DFT results

crystal & symmetry & case & functional & result & measured \\
\hline
Nb9Pd26Au & I4/mmm & - & r²SCAN & lattice constant a 11.72 angstrom; c 8.032 angstrom & - \\
PtIn2 & Fm-3m & point defect Ta(In), doped with 3.12% tantalum & r²SCAN & lattice constant a 6.397 angstrom; average distance from the impurity site to the 4 nearest atoms 2.603 angstrom; volume change per atom -0.315 % & - \\
BN (boron nitride) & F-43m & - & r²SCAN & lattice constant a 3.610 angstrom & a = 3.615 Å (zincblende, 298 K) \\
NbNiGe & Pnma & - & r²SCAN & lattice constant a 6.296 angstrom; b-axis length 3.756 angstrom; c 7.171 angstrom; density ρ 8.782 g/cm³; average distance from each atom to its closest neighbor 2.448 angstrom; average distance between Nb and its 16 nearest neighbours 2.949 angstrom & - \\
AgSbO3 (silver antimonate) & C2/m & point defect Bi(Sb), 1/6 substitution & HSE & lattice constant a 5.441 angstrom; b-axis length 9.265 angstrom; c 6.279 angstrom; average distance from the impurity site to the 6 nearest atoms 2.099 angstrom; volume change per atom 1.465 % & - \\
ZrPtSe2Te2 & P3m1 & point defect Sb(Se) (next to 3 Zr), 1/8 substitution & r2SCAN+D3(BJ) & lattice constant a 3.884 angstrom; c 11.68 angstrom; average distance from the impurity site to the 3 nearest atoms 2.891 angstrom; volume change per atom -1.115 % & - \\
Ir2Si & Pnma & Bi substituting for Ir (site 1 of 2), 1 in 16 & r²SCAN & lattice constant a 5.500 angstrom; b-axis length 4.007 angstrom; c 7.641 angstrom; average distance from the impurity site to the 13 nearest atoms 2.873 angstrom; volume change per atom 4.311 % & - \\
vanadium aluminum carbide MAX phase & - & - & r²SCAN & lattice constant a 2.887 angstrom; c 13.12 angstrom & a = 2.91, c = 13.14 Å (powder, XRD) \\
In2GaBP4 & Pm & - & r²SCAN & lattice constant a 6.675 angstrom; b-axis length 3.863 angstrom; c 6.776 angstrom & - \\
Zr5Pb3Se & P6_3/mcm & point defect P(Se), 1/4 substitution & r²SCAN & lattice constant a 8.701 angstrom; c 6.113 angstrom; average distance from the impurity site to the 8 nearest atoms 2.737 angstrom; volume change per atom -0.403 % & - \\
TiTaW6 & P4/mmm & point defect Bi(Ta), 1/4 substitution & r²SCAN & lattice constant a 4.514 angstrom; c 6.372 angstrom; average distance from the impurity site to the 8 nearest atoms 2.831 angstrom; volume change per atom 1.246 % & - \\
PrNi2Ge2 & I4/mmm & - & GGA-PBEsol & lattice constant a 4.098 angstrom; c 9.620 angstrom & a = 4.136, c = 9.844 Å (CeAl2Ga2 type) \\
BaSb & P-62m & La substituting for Ba (site 2 of 2), 1 in 18 & r²SCAN & lattice constant a 9.266 angstrom; c 6.939 angstrom; average distance from the impurity site to the 6 nearest atoms 3.398 angstrom; volume change per atom -1.652 % & - \\
MgGa2Te4 & I-4 & - & r²SCAN & lattice constant a 6.218 angstrom; c 11.84 angstrom & - \\
Cu9Zn2Ge & P4/mmm & - & r²SCAN & lattice constant a 3.705 angstrom; c 10.54 angstrom & - \\
Au2InSn3 & P-6m2 & - & r²SCAN & lattice constant a 4.383 angstrom; c 18.02 angstrom & - \\
Heusler TiCo2Al & Fm-3m & - & r²SCAN & lattice constant a 5.798 angstrom & a = 5.847 Å (L2_1 (Heusler)) \\
NbTe2 (niobium ditelluride) & - & two-dimensional structure & r²SCAN & lattice constant a 3.713 angstrom; average distance from each atom to its closest neighbor 2.811 angstrom; vertical distance between the top and bottom atoms 3.636 angstrom; average distance between Nb and its 6 nearest neighbours 2.811 angstrom & - \\
ordered Hg0.6Zn0.4Te & F222 & point defect As(Te) (site 2 of 3), 1/15 substitution & r²SCAN & lattice constant a 6.305 angstrom; b-axis length 6.304 angstrom; c 32.21 angstrom; average distance from the impurity site to the 4 nearest atoms 2.572 angstrom; volume change per atom -1.700 % & - \\
ZrSSe & Pmn2_1 & point defect Te(S) (site 2 of 2), doped with 6.25% tellurium & r2SCAN+D3(BJ) & lattice constant a 3.740 angstrom; b-axis length 6.472 angstrom; c 12.35 angstrom; average distance from the impurity site to the 3 nearest atoms 2.887 angstrom; volume change per atom 1.412 % & - \\
Ni9InSb2 & P4/mmm & Sn substituting for In, 1 in 4 & r²SCAN & lattice constant a 3.691 angstrom; c 11.06 angstrom; average distance from the impurity site to the 12 nearest atoms 2.614 angstrom; volume change per atom -0.011 % & - \\
Ta2ZnBr6 & C2/m & - & r2SCAN+D3(BJ) & lattice constant a 14.79 angstrom; b-axis length 3.538 angstrom; c 8.915 angstrom; density ρ 6.906 g/cm³; average distance from each atom to its closest neighbor 2.580 angstrom; conventional unit-cell parameter β 110.9 degrees & - \\
Sr2TlSbO6 & R-3 & Al substituting for Tl, 1 in 4 & r²SCAN & lattice constant a 5.765 angstrom; c 13.99 angstrom; average distance from the impurity site to the 6 nearest atoms 1.998 angstrom; volume change per atom -4.404 % & - \\
ordered Cd0.5Zn0.5O & Cmmm & point defect In(Cd), 1/8 substitution & r²SCAN & lattice constant a 7.903 angstrom; b-axis length 8.671 angstrom; c 3.401 angstrom; average distance from the impurity site to the 4 nearest atoms 2.087 angstrom; volume change per atom 0.182 % & - \\
ordered Ga0.625Al0.375Te0.375Se0.625 & P3m1 & point defect Si(Ga) (site 4 of 5), 1/15 substitution & r2SCAN+D3(BJ) & lattice constant a 3.881 angstrom; c 32.93 angstrom; average distance from the impurity site to the 4 nearest atoms 2.377 angstrom; volume change per atom -0.278 % & - \\
BiIn2Sb3Te9 & Cm & - & HSE06+D3 & lattice constant a 20.66 angstrom; b-axis length 4.268 angstrom; c 14.08 angstrom; density ρ 6.714 g/cm³; average distance from each atom to its closest neighbor 2.966 angstrom; conventional unit-cell parameter β 128.9 degrees & - \\
MoVSe4 & Pmma & Cl substituting for Se (next to 1 Mo and 2 V), 12.5% Cl & rVV10 & lattice constant a 12.88 angstrom; b-axis length 3.334 angstrom; c 5.805 angstrom; average distance from the impurity site to the 3 nearest atoms 2.474 angstrom; volume change per atom -1.382 % & - \\
WTi2VC4 & R-3m & point defect Fe(W), 1/4 substitution & r²SCAN & lattice constant a 3.010 angstrom; c 29.73 angstrom; average distance from the impurity site to the 6 nearest atoms 2.120 angstrom; volume change per atom -1.320 % & - \\
CdGaNO & Pca21 & - & r²SCAN & lattice constant a 5.803 angstrom; b-axis length 6.920 angstrom; c 5.347 angstrom & - \\
La6ZrO12 & R-3 & - & r²SCAN & lattice constant a 10.43 angstrom; c 9.905 angstrom & - \\
ordered In0.5Ga0.5As0.5Sb0.5 & P222_1 & point defect Se(Sb), 1/8 substitution & r²SCAN & lattice constant a 6.120 angstrom; b-axis length 6.131 angstrom; c 6.100 angstrom; average distance from the impurity site to the 4 nearest atoms 2.685 angstrom; volume change per atom -0.276 % & - \\
Au3Zn & P-6m2 & point defect Ga(Zn), 1/9 substitution & r²SCAN & lattice constant a 2.960 angstrom; c 8.881 angstrom; average distance from the impurity site to the 12 nearest atoms 2.827 angstrom; volume change per atom 0.152 % & - \\